DFT results

When Pt$_5$Mo$_3$ (space group P4/mmm) is calculated with PET-OMat-S (machine-learned potential), the volume per atom is 15.4 Å³/atom.

When Al$_3$In$_4$PAs$_6$ (space group R3m) is calculated with r2SCAN meta-GGA, the volume per atom is 25.6 Å³/atom.

When CH$_3$N$_3$O$_2$S (space group P-1) is calculated with rVV10, the volume per atom is 11.2 Å³/atom. Experiment gives CH3N3O2S (P-1) a volume of 11.45 Å³/atom (120 K, diffraction).

When Si5Ge3Sn2 (space group Cm) (-1.5% uniaxial strain along [001]) is calculated with GFN1-xTB (tight binding), the volume per atom is 24.0 Å³/atom.

We ran PET-OMat-S (machine-learned potential) on Fe$_6$BSi$_2$ (space group P-62m) (+3% biaxial strain in the (0001) plane) and found that its volume per atom is 11.0 Å³/atom.

We ran N12 on InCr$_2$NbB$_4$ (space group Pmmm) and found that its volume per atom is 10.2 Å³/atom.

When Ga2S3 (space group I41md) (+2% uniaxial strain along [001]) is calculated with DFT (PBEsol), the volume per atom is 24.7 Å³/atom. Measurements on unstrained Ga2S3 (Cc) find a volume of 21.34 Å³/atom (294 K, diffraction).

We ran PET-MAD-S 1.6+D3(BJ) (machine-learned potential) on AlSeCl (space group Pmmn) (at 0.5 GPa) and found that its volume per atom is 21.1 Å³/atom.

When Al$_5$Sc$_4$Mg (space group P4/mmm) (+3% biaxial strain in the (001) plane) is calculated with r2SCAN meta-GGA, the volume per atom is 19.2 Å³/atom.

When orthorhombic CoMnSi (space group Pnma) is calculated with DFT (PBEsol), the volume per atom is 11.4 Å³/atom. Experiment gives CoMnSi (Pnma) a volume of 12.34 Å³/atom (diffraction).

When BiAgSrBa (space group F-43m) (+1% biaxial strain in the (111) plane) is calculated with DFT-LDA, the volume per atom is 32.4 Å³/atom.

We ran r2SCAN meta-GGA on RhCoNaF$_6$ (space group P312) and found that its volume per atom is 12.8 Å³/atom.

We ran rev-vdW-DF2 on NbS$_2$ (niobium disulfide) (space group P-6m2) (at 3 GPa) and found that its volume per atom is 19.3 Å³/atom.

When C24H15F6O8BiS8 (space group P-1) is calculated with HSE06+D3, the volume per atom is 11.6 Å³/atom.

We ran optB88-vdW on Bi$_4$Sn$_3$ (space group P-43m) (at 2 GPa) and found that its volume per atom is 36.3 Å³/atom.

We ran DFT (PBEsol) on SnZrLaKO$_6$ (space group I-4) (-2% biaxial strain in the (110) plane) and found that its volume per atom is 13.1 Å³/atom.